DFT results

At the GFN1-xTB (tight binding) level, zincblende AlAs in F-43m (-1% equibiaxial strain in (001)) (remark: without LO-TO splitting) shows a highest Γ-point phonon frequency of 344 cm^-1. In experiments on unstrained AlAs (zinc blende, F-43m), the highest zone-centre phonon is 363 cm⁻¹ (Raman).
According to PET-MAD-S 1.6 (machine-learned potential), SnAl₂ in P-3m1 (same cell size and shape as GaAl₂) (remark: without LO-TO splitting) has a highest Γ-point phonon frequency of 408 cm^-1.
According to LDA, InGaPAs in P3m1 (remark: without LO-TO splitting) has a highest Γ-point phonon frequency of 328 cm^-1.
At the Stillinger-Weber (force field) level, Cd₅HgSe₆ in P3m1 (remark: without LO-TO splitting) shows a highest Γ-point phonon frequency of 258 cm^-1.
According to PBEsol+D3, wurtzite GaAs in P6₃mc (-1% equibiaxial strain in (10-10)) (remark: without LO-TO splitting) has a highest Γ-point phonon frequency of 276 cm^-1. When GaAs (P63mc) is measured, the highest zone-centre phonon is 267 cm⁻¹ (nanostructure, Raman scattering at room temperature).
According to rVV10, CdNiCl₄ in C2/m ([010] axis strained uniaxially by -2.4%) (remark: without LO-TO splitting) has a highest Γ-point phonon frequency of 244 cm^-1.
At the PET-OMAD-S (machine-learned potential) level, In4Ga2NSb5 in P3m1 (remark: without LO-TO splitting) shows a highest Γ-point phonon frequency of 565 cm^-1.
According to MACE-MPA-0 (machine-learned potential), Sn₃Zn₂O₅ in R-3m (remark: without LO-TO splitting) has a highest Γ-point phonon frequency of 410 cm^-1.
According to MACE-MPA-0 (machine-learned potential), Ta2Ru2CN3 in C2/m (remark: doubtful: it relaxed to a cell whose proportions differ from the given one's by over 8%; without LO-TO splitting) has a highest Γ-point phonon frequency of 571 cm^-1.
According to PBEsol, hexagonal-diamond Ge in P6₃/mmc (-2.4% equibiaxial strain in (0001)) (remark: without LO-TO splitting) has a highest Γ-point phonon frequency of 301 cm^-1. When unstrained Ge (4-layer polytype, P63/mmc) is measured, the highest zone-centre phonon is 299 cm⁻¹ (powder, Raman).
At the PET-OMat-S (machine-learned potential) level, Mn₂SeTe in P-4m2 (remark: not the ground state; without LO-TO splitting) shows a highest Γ-point phonon frequency of 192 cm^-1.
According to PBEsol, HfO2 in Pca21 (+3% biaxial strain in the (001) plane) (remark: without LO-TO splitting) has a highest Γ-point phonon frequency of 700 cm^-1. As measured, unstrained HfO2 (P21/c) has a highest zone-centre phonon of 773 cm⁻¹ (Raman scattering).